First-principles data

Task: estimate the r²SCAN+D3(BJ)-ATM result for Cu2CdSiS4 in Pmn21 (at 10 GPa).
Answer: mean clamped-ion dielectric constant 6.875 and n∞ (orientational average) 2.622

Task: estimate the r²SCAN+D3(BJ) result for KNaNb2O6 in Pm (-2.25% biaxial strain in the (001) plane).
Answer: mean clamped-ion dielectric constant 4.688 and n∞ (orientational average) 2.165
As measured, Na0.5K0.5NbO3 (alloy, Amm2) has a refractive index of 2.247 (film, at 670 nm, in the basal plane, 298 K, waveguide refractometry). As measured, unstrained KNaNb2O6 (alloy, Amm2) has an electronic permittivity of 4.8 (99% dense, 295 K, oscillator fit to infrared reflectivity and THz spectra).

Q: What does DFT-PBEsol give for Li4Sr3SnPbN6 in Cm (remark: doubtful)?
A: The mean clamped-ion dielectric constant is 6.695 and the n∞ (orientational average) is 2.587.

Q: What does DFT-PBEsol give for La2O3 in No. 62?
A: The mean clamped-ion dielectric constant is 5.186 and the n∞ (orientational average) is 2.277.
Measurements on La2O3 (P-3m1) find an electronic permittivity of 4 (from refractive index squared) and a refractive index of 1.89 (at 2000 nm).

Q: What does DFT-r2SCAN give for Cs2Na2Mg4SbAs3 in I4mm?
A: The mean clamped-ion dielectric constant is 6.230 and the n∞ (orientational average) is 2.496.

Q: What does DFT-PBEsol give for Zn5MgS2Te4 in No. 8 (remark: doubtful)?
A: The mean clamped-ion dielectric constant is 7.654 and the n∞ (orientational average) is 2.767.

Task: estimate the DFT-PBEsol result for Cu2YLaS4 in No. 164 (+1.5% equibiaxial strain in (11-20)).
Answer: mean clamped-ion dielectric constant 5.735 and n∞ (orientational average) 2.395

Q: What does DFT-PBEsol give for AlAgMg2S4 in No. 121?
A: The mean clamped-ion dielectric constant is 5.026, the n∞ (orientational average) is 2.242 and the ne − no is -0.070.